First-principles data

* Hg3Te4Zn (space group Pm), -3.6% uniaxial strain along [100], other dimensions held: PBE0-1/3 calculated smallest direct gap 1.744 eV
* As4Ge2HgMg (space group I-4): GGA-PBEsol bulk modulus 58 GPa
* VNi (space group P21/m), +1.6% uniaxial strain along [010]: HSE06 (remark: without LO-TO splitting) highest zone-center phonon frequency 295 cm⁻¹
* In4O8Sn (space group C2/m): GGA-PBEsol (remark: doubtful) static dielectric constant 11.3
* BIr2 (space group Pnnm): GGA-PBEsol density of states within about 0.2 eV of the Fermi level 0.550 states/eV per atom
* α-quartz SiO2 (space group P3221): LDA energy relative to the C2221 structure -12.12 meV/atom
* NbS3SeW (space group P3m1): HSE06+D3(BJ) density of states within about 0.2 eV of the Fermi level 0.348 states/eV per atom, shear modulus (Hill average) 45.28 GPa, Young's modulus (Hill average) 112.0 GPa, elastic constant C11 231.5 GPa, elastic constant C12 63.63 GPa, elastic constant C13 11.90 GPa
* Nb5V2 (space group R-3m): r²SCAN+SOC density of states within about 0.2 eV of the Fermi level 1.416 states/eV per atom
* BeMgTe6Zn4 (space group P3m1): PET-OMat-S (machine-learned potential) (remark: without LO-TO splitting) highest zone-center phonon frequency 459 cm⁻¹
* Ba4Zn (space group I4/m): vdW-DF3-opt1 density of states within about 0.2 eV of the Fermi level 1.244 states/eV per atom
* Mg2PdAg (space group Fm-3m): GGA-PBEsol formation energy -0.47 eV per atom
* BCs3O3 (space group P63/m): LDA mean electron effective mass 0.77 electron masses
* MoPtRhTa (space group Pmmm): BEEF-vdW density of states within about 0.2 eV of the Fermi level 0.574 states/eV per atom, mean Fermi velocity 5.681 10⁵ m/s
* MoNZr (space group P4/nmm), -0.5% uniaxial strain along [110]: TM density of states within about 0.2 eV of the Fermi level 0.426 states/eV per atom
* Ba2GeO4 (space group Ama2), on the lattice of Sr2GeO4: GGA-PBEsol calculated band gap 3.90 eV
* Ag2CoRhTe8 (space group C2/m): SevenNet-0 (machine-learned potential) formation energy -0.19 eV per atom
* Co2GeSiV2 (space group P-4m2): PET-OMat-S (machine-learned potential) volume 13.6 Å³ per atom
* Sn2Si3C3 (space group Pm), +1% biaxial strain in the (100) plane: r²SCAN lowest optical phonon at the zone centre (negative if imaginary) 73.99 cm⁻¹
* PtCuGa4 (space group P4/mmm): PET-OMat-S (machine-learned potential) elastic constant C44 27.79 GPa, Poisson's ratio (Hill average) 0.370, longitudinal speed of sound in a polycrystal 3.679 km/s, transverse speed of sound in a polycrystal 1.671 km/s, elastic Debye temperature 216.3 K
* Ba3LaO4 (space group C2/m): r²SCAN density of states within about 0.4 eV of the Fermi level 0.230 states/eV per atom
* Mg2SSe (space group R-3m): GGA-PBEsol lowest optical phonon at the zone centre (negative if imaginary) 136.1 cm⁻¹, mean lattice thermal conductivity at 300 K 5.610 W/(m K), lattice thermal conductivity across the c axis at 300 K 5.512 W/(m K), lattice thermal conductivity along the c axis at 300 K 5.808 W/(m K), mean lattice thermal conductivity at 300 K with a single isotope of each element 5.776 W/(m K)
* B2W (space group Pmmn): BEEF-vdW volume 9.6 Å³ per atom [experiment: B2W (P6/mmm): volume 8.03 Å³/atom (diffraction)]
* Cl2CuK (space group R-3m): LDA (remark: without LO-TO splitting) highest zone-center phonon frequency 444 cm⁻¹
* Ba2BiK2Sb (space group P-4m2), 2 + 2 superlattice: GGA-PBEsol formation energy -0.73 eV per atom
* N2W3 (space group R-3c): LDA volume 11.1 Å³ per atom
* GaIn2N5Y2 (space group R-3m), -2.25% biaxial strain in the (10-10) plane: GGA-PBEsol calculated band gap 1.36 eV
* La2P2PdPt (space group P-6m2), +2% biaxial strain in the (0001) plane: BLYP volume 23.4 Å³ per atom
* CuMo3 (space group P2/m): r²SCAN (remark: without LO-TO splitting) highest zone-center phonon frequency 234 cm⁻¹
* Au2Ta (space group I4/mmm): GGA-PBEsol density of states within about 0.2 eV of the Fermi level 0.688 states/eV per atom, mean Fermi velocity 3.858 10⁵ m/s, Drude plasma energy (mean over directions) 4.292 eV, Drude plasma energy (in the basal plane) 4.312 eV, Drude plasma energy (along c) 4.252 eV, resistivity times mean free path, ρλ (mean over directions) 12.26 10⁻¹⁶ Ω m²
* GaSiZr6 (space group P-6m2): HSE06 calculated band gap 0.00 eV
* CuSiSr (space group I41md): GGA-PBEsol lowest optical phonon at the zone centre (negative if imaginary) 102.2 cm⁻¹
* MoTa4 (space group I4/m): PET-OMAD-S (machine-learned potential) elastic constant C44 46.53 GPa, Poisson's ratio (Hill average) 0.375, longitudinal speed of sound in a polycrystal 4.044 km/s, transverse speed of sound in a polycrystal 1.808 km/s, elastic Debye temperature 235.4 K